First-principles data

Q: What does r2SCAN give for GaP?
A: The r2SCAN-BTE κ_l ∥ a at 300 K is 101.94 W/m·K, the κ_lat,b (300 K, BTE, r2SCAN) is 101.94 W/m·K, the κ_L,c(300 K) from DFT (r2SCAN) + phonon BTE is 101.94 W/m·K, the cutoff MFP giving half of the total lattice thermal conductivity at 300 K by the BTE with the r2SCAN meta-GGA is 726.3 nm, the average lattice thermal conductivity κ_L at 300 K without isotope scattering (Boltzmann transport equation, r2SCAN) is 112.81 W/m·K and the 4ph scattering rate Γ_4ph normalised by the total rate for heat-carrying modes at 300 K (BTE with r2SCAN force constants) is 14.9 %.
Measurements on it find a thermal conductivity of 100 W/(m K) (300 K) and a thermal conductivity of 110 W/(m K) (300 K).